Computed values

1. RbCrBr3 [Pm-3m]: GGA-PBE net magnetic moment μ 0.80 μ_B/atom
2. Lu2Co2Sn [P4/mbm]: r²SCAN (remark: the magnetic order is undecided) net magnetic moment μ 0.00 μ_B/atom
3. MgZrF6 (magnesium hexafluorozirconate) [P4_2/m]: r²SCAN net magnetic moment μ 0.00 μ_B/atom
4. MnFeB2 [Pmc2_1]: GGA-PBE net magnetic moment μ 0.80 μ_B/atom; vs observed: MnFeB2 (alloy, Pnma): saturation moment per atom 0.6816 μB (magnetometry)
5. Sr7Pt3 [P6_3mc]: GGA-PBE net magnetic moment μ 0.00 μ_B/atom
6. double perovskite Sr2CrNbO6: GGA-PBE net magnetic moment μ 0.00 μ_B/atom
7. KNiP3O9 [R3]: r2SCAN+U (remark: the magnetic order is undecided) net magnetic moment μ 0.14 μ_B/atom
8. Mn2Fe2GeP [P-6]: r²SCAN net magnetic moment μ 1.57 μ_B/atom
9. LaY2MnO [P4/mmm]: r²SCAN net magnetic moment μ 0.00 μ_B/atom
10. Rb3Y2H8 [I4/mmm]: GGA-PBE net magnetic moment μ 0.00 μ_B/atom
11. RbKCoO3 [Ama2]: r2SCAN+U net magnetic moment μ 0.00 μ_B/atom
12. Zr6SiSb2 [P-62m]: GGA-PBE net magnetic moment μ 0.00 μ_B/atom
13. Gd3Al11 [Immm]: r²SCAN net magnetic moment μ 0.00 μ_B/atom
14. LiBa2ScO4 [Cmc2_1]: GGA-PBE net magnetic moment μ 0.00 μ_B/atom
15. Pd6Al2B [P-62m]: r²SCAN net magnetic moment μ 0.00 μ_B/atom
16. CsK3B12H32 [Pmm2]: r²SCAN net magnetic moment μ 0.00 μ_B/atom
17. Lu4Rh7As6 [Im-3m]: r²SCAN net magnetic moment μ 0.00 μ_B/atom
18. LaBi2O4Cl [C2/c]: GGA-PBE net magnetic moment μ 0.00 μ_B/atom
19. BaFe2Ge2 [I4/mmm]: r2SCAN+rVV10 net magnetic moment μ 0.00 μ_B/atom
20. MnUO4 (manganese uranate) [Imma]: r2SCAN+U+rVV10 net magnetic moment μ 0.83 μ_B/atom
21. NaFeCl4 (sodium tetrachloroferrate) [Cmcm]: r2SCAN+rVV10 net magnetic moment μ 0.00 μ_B/atom
22. NaScSe2 [P3m1]: r²SCAN net magnetic moment μ 0.00 μ_B/atom
23. Zn3Al2CrO8 [C2/m]: r2SCAN+U net magnetic moment μ 0.00 μ_B/atom
24. LaPO4 [P6422]: GGA-PBE net magnetic moment μ 0.00 μ_B/atom
25. USbS [P4/nmm]: GGA-PBEsol net magnetic moment μ 0.84 μ_B/atom
26. Ba2EuNiTa2O9 [P-3m1]: r2SCANh net magnetic moment μ 0.33 μ_B/atom
27. SrMo6Se2S6 [R-3]: r²SCAN (remark: the magnetic order is undecided) net magnetic moment μ 0.11 μ_B/atom
28. Cs2TiS3 [C2/m]: r2SCAN+rVV10 net magnetic moment μ 0.00 μ_B/atom
29. Th(AsO4)Cl [C2/m]: r²SCAN net magnetic moment μ 0.00 μ_B/atom
30. Co3ZnH [P3m1]: GGA-PBEsol (remark: the magnetic order is undecided) net magnetic moment μ 0.80 μ_B/atom
31. Cr2ThO6 [Fddd]: r2SCAN+rVV10 net magnetic moment μ 0.00 μ_B/atom
32. YbSO4 [P6_422]: GGA-PBE net magnetic moment μ 0.00 μ_B/atom